DFT results

B3LYP+SOC run on Hf₂SnS₃Se₃ [P3m1] finished: computed smallest direct gap = 1.934 eV
DD-RSH-CAM run on BeAg2GeTe3Se [P1], -1.5% biaxial strain in the (001) plane finished: computed smallest direct gap = 1.428 eV
HSE06 run on Zr₃GeO₈ [Pmmm] finished: computed smallest direct gap = 3.098 eV, hole mass (harmonic mean over directions) = 1.956 m_e, shear modulus (Hill average) = 101.7 GPa, Young's modulus (Hill average) = 264.4 GPa, Poisson's ratio (Hill average) = 0.300, longitudinal speed of sound in a polycrystal = 8.050 km/s
RS-DDH run on Cu₃Al₃SiSe₈ [P4̄] finished: computed smallest direct gap = 2.598 eV
TASK run on Y5GaN6 [P2/m], on the lattice of Sc5GaN6 finished: computed smallest direct gap = 0.694 eV
DD-r²SCANH run on K₂RbSc₃Te₆ [Cm] finished: computed smallest direct gap = 2.497 eV
HSE06 run on AlB₂P₂As [Imm2], under 7.5 GPa pressure finished: computed smallest direct gap = 0.930 eV
LDA (VWN) run on magnesium telluride (MgTe) [R3m], +1% equibiaxial strain in (0001) finished: computed smallest direct gap = 2.089 eV [measured: unstrained MgTe (F-43m): band gap = 3.5 eV (quoted in the Experimental column of Table 1)]
HSEsol run on MgAgCl₃ [P3̄1m] finished: computed smallest direct gap = 4.555 eV
DSH run on HfPb₂GeO₈ [Immm], in the unit cell of HfSn₂GeO₈ finished: computed smallest direct gap = 3.468 eV
SCAN run on FrNa₂AsS₄ [I4̄2m], +1.5% equibiaxial strain in (100) finished: computed smallest direct gap = 2.452 eV
evGW@r²SCAN run on 4H-zinc sulfide [P6₃mc] finished: computed smallest direct gap = 4.093 eV [measured: band gap = 3.85 eV (4H)]
HSE06 run on TaPtGa [F-43m], -1% uniaxial strain along [110] finished: computed smallest direct gap = 1.511 eV
MGGAC run on strontium metasilicate (SrSiO₃) [Pm3̄m], -2.4% strain along [110], no Poisson relaxation finished: computed smallest direct gap = 5.280 eV
r²SCAN run on rutile GeO2 [P42/mnm], +5.4% shear strain between [001] and [100] finished: computed smallest direct gap = 2.492 eV [measured: unstrained GeO2 (rutile, P42/mnm): band gap = 4.6 eV]
HSE06 run on Sc₂GeMoO₈ [I4̄] finished: computed smallest direct gap = 4.022 eV, hole mass (harmonic mean over directions) = 2.710 m_e
HSE06 run on ordered Cd₀.₅Hg₀.₅S [Pmc2₁] finished: computed smallest direct gap = 1.283 eV
HSE06 run on Li₂NbSbO₆ [R3̄], in the unit cell of Li₂NbBiO₆ finished: computed smallest direct gap = 4.600 eV
HSE06 run on TiRhP [F4̄3m] finished: computed smallest direct gap = 2.848 eV, hole mass (harmonic mean over directions) = 0.515 m_e
HISS run on Sn₃TeSe₈ [R3̄m], +2.25% shear deformation between [112̄0] and [0001] (remark: doubtful) finished: computed smallest direct gap = 1.357 eV
HISS run on InGaAsP [I2₁2₁2₁] finished: computed smallest direct gap = 1.708 eV
TM run on Li₂HgBr₂I₂ [P1] finished: computed smallest direct gap = 2.433 eV
HISS run on In₃AlP₃Sb [R3m], +3.38% shear deformation between [0001] and [112̄0] finished: computed smallest direct gap = 0.562 eV, energy relative to the unstrained cell = 3.105 meV/atom, shear stress = 1.130 GPa
AM05 run on MgHfN₂ [I4₁/amd] finished: computed smallest direct gap = 0.664 eV
GW (G0W0 from HSE06) run on PbBr₃ [C2/m], +1.12% shear deformation between [100] and [010] finished: computed smallest direct gap = 3.902 eV
HSE06 run on RbScTe₂ [R3̄m], uniaxial [11̄00] strain of +1% finished: computed smallest direct gap = 2.233 eV
HSE12s+SOC run on tellurium trioxide (TeO₃) [Pnma] finished: computed smallest direct gap = 3.470 eV
r²SCAN run on Ba2ZrSnO6 [Fm-3m], at 4.5 GPa finished: computed smallest direct gap = 5.163 eV [measured: BaZr0.5Sn0.5O3 (alloy, Pm-3m) at ambient pressure: band gap = 4.2 eV (UV-vis diffuse reflectance at room temperature)]
rVV10 run on YFI2 [P63/mmc], +1.5% biaxial strain in the (11-20) plane finished: computed smallest direct gap = 2.462 eV
DD-RSH-CAM run on LiBSiO4 [I-4] finished: computed smallest direct gap = 11.70 eV
M05 run on InAl₂PAs₂ [I4̄m2], uniaxial [110] strain of -2% finished: computed smallest direct gap = 2.860 eV
M06 run on Rb₂Mg₂PSb [P4mm] finished: computed smallest direct gap = 2.388 eV